Computed values

According to hybrid DFT (HSE06), Sc4IrZn3 (P4/mmm) has a mean atomic volume of 18.1 Å³/atom.
According to PET-MAD-S 1.6 (machine-learned potential), MgCu2SiSe4 (Pmn21) has a mean atomic volume of 22.0 Å³/atom. In experiments on it, the volume is 21.98 Å³/atom (293 K, diffraction).
At the PET-OMat-S (machine-learned potential) level, Sc2RuCd2 (I4/mmm) shows a formation energy of -0.42 eV atom⁻¹.
According to DFT-PBEsol, MgHgIn2F10 (P-1) has a mean high-frequency relative permittivity of 2.526 and a long-wavelength index of refraction (isotropic average) of 1.589.
At the MS0 level, InGa6P7 (Imm2) ((001) biaxial strain, ε = +1.6%) shows a computed energy gap of 1.79 eV.
According to HISS, Ti2CSi (P63/mmc) ((0001) biaxial strain, ε = +1.5%) has a frequency of the lowest Γ-point optical mode (negative values denote imaginary frequencies) of 125.3 cm-1.
According to DFT (r2SCAN), HfNb2N (P4/nmm) ((001) biaxial strain, ε = +3%) (remark: without LO-TO splitting) has a highest Γ-point phonon frequency of 577 cm-1.
At the MACE-MPA-0 (machine-learned potential) level, In5Sn (Cmmm) (remark: doubtful: it relaxed to a cell whose proportions differ from the given one's by over 8%) shows a GH of 3.65 GPa, a polycrystalline Young's modulus (Hill) of 10.54 GPa, a Poisson's ratio νH in the Hill approximation of 0.444, a speed of sound (longitudinal, polycrystalline) of 2.271 km/s, a transverse sound velocity vt of the polycrystalline aggregate of 0.721 km/s and a Debye temperature from elastic constants of 81.18 K.
According to PET-OMAD-S (machine-learned potential), LiCu2Si (Fm-3m) (pressure: 20 GPa) has a speed of sound (longitudinal, polycrystalline) of 6.712 km/s, a transverse sound velocity vt of the polycrystalline aggregate of 3.415 km/s and a Debye temperature from elastic constants of 528.6 K.
At the DFT (LDA) level, Cd4TaNbN6 (C2) shows a mean atomic volume of 14.4 Å³/atom.
At the DFT (r2SCAN) level, rock-salt CaSe (Fm-3m) shows a GH of 36.14 GPa, a polycrystalline Young's modulus (Hill) of 88.07 GPa, a single-crystal elastic constant C11 of 116.9 GPa, a single-crystal elastic constant C12 of 19.78 GPa, a single-crystal elastic constant C44 of 29.62 GPa and a highest zone-center phonon frequency of the computed cell of 198.7 cm-1.
According to DFT (r2SCAN), RbVBr6 (C2/m) (remark: doubtful) has a hole effective mass (harmonic mean over directions) of 0.814 m₀.